DFT results

HSE06 hybrid DFT predicts that rhombohedral Al5Ga2P6As in R3m (at a pressure of 1 GPa) has a unit-cell parameter a of 3.872 angstrom, a c-axis lattice parameter of 66.39 angstrom, a density ρ of 3.093 g/cc, an average nearest-neighbor distance ⟨d_NN⟩ of 2.363 angstrom, a minimum first-shell distance around As of 2.400 angstrom and a distance from arsenic to the furthest atom in its first coordination sphere of 2.442 angstrom.

HSE06 hybrid DFT gives orthorhombic cesium uranate in Cmmm (+2% [100] uniaxial strain) a unit-cell parameter a of 9.494 angstrom, a cell length b of 11.19 angstrom, a c-axis lattice parameter of 3.573 angstrom, a density ρ of 4.970 g/cc, an average nearest-neighbor distance ⟨d_NN⟩ of 2.294 angstrom and a minimum first-shell distance around Cs of 2.992 angstrom. As measured, unstrained Cs2UO4 (I4/mmm) has a density of 6.57 g/cm³ (ceramic, 298 K, theoretical density from X-ray lattice parameters, hot-pressed sample, powder XRD).

r2SCAN meta-GGA gives Ti7Mn2 in C2/m (+1.6% biaxial strain in the (001) plane) a unit-cell parameter a of 10.24 angstrom, a cell length b of 3.089 angstrom, a c-axis lattice parameter of 9.497 angstrom, a density ρ of 5.211 g/cc, an average nearest-neighbor distance ⟨d_NN⟩ of 2.547 angstrom and a minimum first-shell distance around Ti of 2.505 angstrom.

r2SCAN meta-GGA predicts that trigonal Fe6O in P-31m has a unit-cell parameter a of 4.573 angstrom, a c-axis lattice parameter of 4.468 angstrom, a density ρ of 7.204 g/cc and an average nearest-neighbor distance ⟨d_NN⟩ of 1.990 angstrom.

DFT (PBEsol) gives trigonal Co3CuInBi in P3m1 a unit-cell parameter a of 4.281 angstrom, a c-axis lattice parameter of 5.283 angstrom, a density ρ of 11.17 g/cc and an average nearest-neighbor distance ⟨d_NN⟩ of 2.552 angstrom.

r2SCAN+D3(BJ) gives orthorhombic C2H6Cl5TaTe in Cmc2_1 a unit-cell parameter a of 8.104 angstrom, a cell length b of 12.04 angstrom, a c-axis lattice parameter of 10.78 angstrom, a density ρ of 3.258 g/cc, an average nearest-neighbor distance ⟨d_NN⟩ of 1.651 angstrom and a minimum first-shell distance around H of 1.085 angstrom. As measured, it has a = 8.023, b = 11.998, c = 10.752 Å (100 K, diffraction, on the paper's own axes).

r2SCAN+D3(BJ) predicts that trigonal TaSn2SSe5 in P3m1 (ε_biax = -1.5% in the (0001) plane) has a unit-cell parameter a of 3.635 angstrom, a c-axis lattice parameter of 18.69 angstrom, a density ρ of 6.561 g/cc, an average nearest-neighbor distance ⟨d_NN⟩ of 2.627 angstrom, a minimum first-shell distance around Sn of 2.569 angstrom and a distance from tin to the furthest atom in its first coordination sphere of 2.662 angstrom.

HSE06 hybrid DFT predicts that trigonal silver aluminium sulfide in P3m1 (+1% [11-20] uniaxial strain) has a unit-cell parameter a of 3.517 angstrom, a c-axis lattice parameter of 6.841 angstrom, a density ρ of 4.478 g/cc, an average nearest-neighbor distance ⟨d_NN⟩ of 2.405 angstrom, a minimum first-shell distance around S of 2.372 angstrom and a distance from sulfur to the furthest atom in its first coordination sphere of 2.748 angstrom. As measured, unstrained AgAlS2 (chalcopyrite, I-42d) has a density of 3.94 g/cm³. As measured, unstrained AgAlS2 (P3m1) has a = 3.5, c = 6.84 Å (diffraction).

r2SCAN meta-GGA predicts that tetragonal WZnAl2 in I4/mmm has a unit-cell parameter a of 3.765 angstrom, a c-axis lattice parameter of 8.233 angstrom, a density ρ of 8.629 g/cc, an average nearest-neighbor distance ⟨d_NN⟩ of 2.662 angstrom and a minimum W–neighbor distance d_min of 2.662 angstrom.

r2SCAN meta-GGA gives triclinic Ag2AlFeCl6I2 in P1 (FM state) a unit-cell parameter a of 5.845 angstrom, a cell length b of 6.022 angstrom, a c-axis lattice parameter of 21.73 angstrom, a density ρ of 3.344 g/cc and an average nearest-neighbor distance ⟨d_NN⟩ of 2.308 angstrom.

r2SCAN meta-GGA gives monoclinic ZrTi6C2N5 in Cm (-2% [010] uniaxial strain) a unit-cell parameter a of 9.725 angstrom, a cell length b of 4.229 angstrom, a c-axis lattice parameter of 6.893 angstrom, a density ρ of 5.593 g/cc, an average nearest-neighbor distance ⟨d_NN⟩ of 2.102 angstrom and a minimum first-shell distance around Ti of 2.072 angstrom.

r2SCAN+D3(BJ) gives monoclinic Sb2TeSe2 in C2/m a unit-cell parameter a of 20.10 angstrom, a cell length b of 4.113 angstrom, a c-axis lattice parameter of 7.103 angstrom, a density ρ of 6.045 g/cc, an average nearest-neighbor distance ⟨d_NN⟩ of 2.839 angstrom and a cell angle beta (conventional cell) of 98.20 deg.